Calculated properties

orthorhombic VW₂Si₆ in Immm, No. 71, (001) facet, 14.3 Å thick film; DFT-r2SCAN (remark: doubtful: it includes the strain energy of another functional's geometry); specific surface energy 2.97 J m-2
tetragonal Sn₂CSi in P4̄m2, No. 115, tin-site bismuth, 1 in every 16 substituted; DFT-r2SCAN; density of states N(E) averaged over approximately EF ± 0.4 eV 0.132 states/eV per atom
α-MoTe₂; HSE06@PBE; calculated direct band gap 1.506 eV [measured: smallest direct gap 1.06 eV (spectroscopic ellipsometry)]
HfWN in P31m, O substituting for N (site 2 of 2), 1 in 9; WC; density of states N(E) averaged over approximately EF ± 0.4 eV 0.330 states/eV per atom